rutile MgF2 (space group P42/mnm, No. 136)
functional: LAK
remark: doubtful: it includes the strain energy of another functional's geometry
energy of formation: -4.0 eV per atom
experimental value: formation enthalpy = -1124.2 kJ/mol, or -3.884 eV/atom (sellaite, 298 K)

InGa2Al3As6 (space group Cm, No. 8)
functional: DFT-LDA
remark: doubtful: it includes the strain energy of another functional's geometry
energy of formation: -0.4 eV per atom

C40 NbSi2
functional: DFT-LDA
remark: doubtful: it includes the strain energy of another functional's geometry
energy of formation: -0.6 eV per atom
experimental value: formation enthalpy = -32.1 kcal/mol, or -0.464 eV/atom (298 K)

TiSnSe4 (space group P2/m, No. 10)
functional: rVV10
energy of formation: -0.6 eV per atom

WTiO4 (space group Imm2, No. 44)
functional: GGA-PBEsol
energy of formation: -2.3 eV per atom

Sb2Ga2YN5 (space group I-4m2)
functional: GGA-PBE
remark: doubtful: it includes the strain energy of another functional's geometry
energy of formation: 0.1 eV per atom

Ba2Sr2IrRhO8 (space group Amm2, No. 38)
functional: GGA-PBEsol
energy of formation: -2.1 eV per atom

PdSn4 (space group Ccce, No. 68)
functional: r²SCAN
remark: doubtful: it includes the strain energy of another functional's geometry
energy of formation: -0.2 eV per atom
experimental value: formation enthalpy = -135 kJ/mol

CaYScTe2Se2 (space group P2/m, No. 10)
functional: r²SCAN
remark: doubtful: it includes the strain energy of another functional's geometry
energy of formation: -1.9 eV per atom

GaSc2AlB2N6 (space group Cm, No. 8)
functional: PET-OMAD-S (machine-learned potential)
energy of formation: -1.1 eV per atom

Pt6TaGeSi (space group P-6, No. 174)
functional: GGA-PBEsol
energy of formation: -0.4 eV per atom

ZrHf3O8 (space group C2/m, No. 12)
functional: SCAN
remark: doubtful: it includes the strain energy of another functional's geometry
energy of formation: -3.9 eV per atom

ZrSnS4 (space group Imma)
functional: GGA-PBEsol
remark: doubtful: it includes the strain energy of another functional's geometry
energy of formation: -0.9 eV per atom

Ni4AgCuSn2 (space group P4/mmm)
functional: r²SCAN
remark: doubtful: it includes the strain energy of another functional's geometry
energy of formation: -0.1 eV per atom

HfSnS4 (space group Imma, No. 74)
functional: rev-vdW-DF2
remark: doubtful: it includes the strain energy of another functional's geometry
energy of formation: -1.1 eV per atom

akimotoite (MgSiO3) (space group R-3, No. 148)
functional: GGA-PBE
energy of formation: -2.7 eV per atom
experimental value: formation enthalpy = -1486.6 kJ/mol (ilmenite, 298.15 K)

SnSiGe (space group Cm, No. 8)
functional: GGA-PBE
energy of formation: 0.1 eV per atom

CsRbCd8As6 (space group P2/m, No. 10)
functional: r2SCAN+D3(BJ)
remark: doubtful: it includes the strain energy of another functional's geometry
energy of formation: -0.3 eV per atom

SnPbSi4Ge6 (space group C222, No. 21)
functional: GGA-PBEsol
remark: doubtful: it includes the strain energy of another functional's geometry
energy of formation: 0.1 eV per atom

H4Pb2CuO4Br2 (space group P4mm, No. 99)
functional: SevenNet-0 (machine-learned potential)
energy of formation: -1.0 eV per atom

ZrSc5VTe2 (space group Amm2, No. 38)
functional: r²SCAN
energy of formation: -0.6 eV per atom

BiSbSe2Te (space group R3m)
functional: revPBE+D3(BJ)
energy of formation: -0.3 eV per atom

Ca2SeTe (space group R3m, No. 160)
functional: r²SCAN
energy of formation: -1.8 eV per atom

GaB5Sb2As4 (space group Cm, No. 8)
functional: r²SCAN
energy of formation: 0.1 eV per atom

InGaAlPAs2 (space group Cc, No. 9)
functional: GGA-PBEsol
energy of formation: -0.3 eV per atom

NaLiTaNbO6 (space group R3)
functional: GGA-PBE
energy of formation: -2.6 eV per atom

ZrTiPt2Si2 (space group Pmn21, No. 31)
functional: PET-OMat-S (machine-learned potential)
energy of formation: -1.1 eV per atom

TaW2ZrSeS7 (space group Pm, No. 6)
functional: MACE-MPA-0 (machine-learned potential)
remark: doubtful: it includes the strain energy of another functional's geometry
energy of formation: -0.9 eV per atom

Zr2GeSi3N8 (space group R-3m, No. 166)
functional: PET-OMat-S (machine-learned potential)
energy of formation: -0.8 eV per atom

orthorhombic SrCuO2
functional: GGA-PBE
energy of formation: -1.7 eV per atom

L12 LaPd3 (space group Pm-3m, No. 221)
functional: GGA-PBE
remark: doubtful: it includes the strain energy of another functional's geometry
energy of formation: -0.7 eV per atom

Al6Sb2PAs3 (space group Cm)
functional: MACE-MPA-0 (machine-learned potential)
energy of formation: -0.4 eV per atom